DFT results

r2SCAN+SOC run on Lu-W-Mo compound Lu2WMo [P4mm] finished: volume = 21.4 Å³/atom
HISS+SOC run on tetragonal BaTiO3 [P4mm], -2.4% biaxial (110) strain at constant perpendicular cell length finished: calculated band gap = 4.06 eV [lab value: unstrained BaTiO3 (perovskite, P4mm): band gap 3.3 eV (approximate)]
PBEsol run on Sc-In compound ScIn3 [I4/mmm] finished: resistivity at 300 K = 15.1 μΩ cm
r2SCAN+rVV10 run on VFe4Pd [F-43m] (remark: doubtful) finished: volume = 12.8 Å³/atom
r2SCAN+rVV10 run on silver zirconium chloride (Ag2ZrCl6) [R-3], (0001) biaxial strain, ε = -1% finished: calculated band gap = 2.91 eV
PET-OMAD-S (machine-learned potential) run on zinc-blende BeSe [F-43m], at 10 gigapascals finished: volume = 15.2 Å³/atom
MS-PBEl run on TiV2Rh9 [P-3m1] finished: volume = 13.6 Å³/atom
AM05 run on AlLa2 [C2/c] finished: density of states within about 0.2 eV of the Fermi level = 1.177 states/eV per atom
PET-MAD-S 1.6 (machine-learned potential) run on titanium tantalum zinc carbide (TiTaZnC) [R3m] finished: lowest optical phonon at the zone centre (negative if imaginary) = 108.9 cm⁻¹
PBEsol run on Ba-La-Au-Sn compound BaLaAu2Sn2 [C2/m] finished: lattice constant a = 8.382 Å, lattice constant b = 4.839 Å, lattice constant c = 8.151 Å, density = 9.117 g/cm³, mean distance to the nearest neighbour = 3.011 Å, mean distance from Ba to its 14 nearest neighbours = 3.737 Å
LDA run on Mo-Mn-Fe-Al compound MoMnFeAl [P4mm] finished: density of states within about 0.2 eV of the Fermi level = 0.448 states/eV per atom, mean Fermi velocity = 2.626 10⁵ m/s
r2SCAN-L run on scandium nickel phosphide (Sc2NiP) [Amm2] finished: volume = 16.7 Å³/atom
HSE06 run on barium lanthanum zinc selenide (BaLa2ZnSe5) [I4/mcm] finished: lattice constant a = 8.296 Å, lattice constant c = 14.32 Å, density = 5.898 g/cm³, mean distance to the nearest neighbour = 2.736 Å
PBEsol run on Ru-Rh-In-Sn compound RuRhInSn [F-43m] finished: volume = 16.3 Å³/atom
HSE06 run on TiSi3C4 [P-4m2] finished: calculated smallest direct gap = 2.240 eV
HSE06 run on WZ InP, (10-10) biaxial strain, ε = -1.5% finished: calculated band gap = 1.53 eV [lab value: InP (P63mc): band gap 1.42 eV (nanostructure, 300 K, photoluminescence)]
r2SCAN run on In-Ag-Bi compound InAg2Bi [Pmmn] finished: calculated band gap = 0.00 eV
r2SCAN+rVV10 run on Ti-Ir-Co-Al compound TiIrCoAl [F-43m] finished: magnetic moment = 0.25 μB/atom
MACE-MPA-0+D3(BJ) (machine-learned potential) run on strontium calcium antimonide (SrCaSb) [I4/mmm], at 2 gigapascals finished: lowest optical phonon at the zone centre (negative if imaginary) = 61.93 cm⁻¹
r2SCANh run on magnesium lead tin selenide (MgPb3Sn2Se6) [P3m1] (remark: doubtful) finished: calculated band gap = 0.50 eV
LDA run on strontium oxide (SrO2) [C2/c] finished: volume = 14.1 Å³/atom [lab value: SrO2 (I4/mmm): volume 13.76 Å³/atom (diffraction)]
vdW-DF-C09 run on tantalum vanadium selenide (Ta3V3Se4) [Amm2] (remark: doubtful: it includes the strain energy of another functional's geometry) finished: energy of mixing from Ta3Se2 and V3Se2 in the I4/mmm structure = 23.01 meV/atom
r2SCAN run on Y4C2SbP [P-6m2] finished: formation energy = -0.91 eV/atom
PET-OMat-S (machine-learned potential) run on Cd-Al compound Cd5Al3 [P4/mmm] finished: elastic constant C11 = 52.02 GPa, elastic constant C12 = 52.64 GPa, elastic constant C13 = 45.92 GPa, elastic constant C33 = 47.87 GPa, elastic constant C44 = -1.35 GPa
HSE06 run on Pd-In-Sn compound PdInSn [Ima2] finished: calculated band gap = 0.00 eV
PBEsol run on NaLiH2S2 [C2] finished: formation energy = -0.75 eV/atom
MACE-MPA-0 (machine-learned potential) run on CrB-type YSi, (100) biaxial strain, ε = -1.5% (remark: without LO-TO splitting) finished: highest zone-center phonon = 311 cm-1
r2SCAN run on KNbO3 [Amm2], +1.6% biaxial strain in the (010) plane, other dimensions held finished: calculated band gap = 2.54 eV
LDA run on γ-H4NBr [P4/nmm] finished: calculated band gap = 4.62 eV
PBEsol run on Cu2SiSe3 [Cmc21] finished: bulk modulus = 75 GPa
r2SCAN run on lanthanum zinc silicide (LaZnSi) [P4/nmm] finished: calculated band gap = 0.00 eV
r2SCAN run on Pt-Ag-Au compound Pt2AgAu5 [I4/mmm] finished: lowest optical phonon at the zone centre (negative if imaginary) = 55.51 cm⁻¹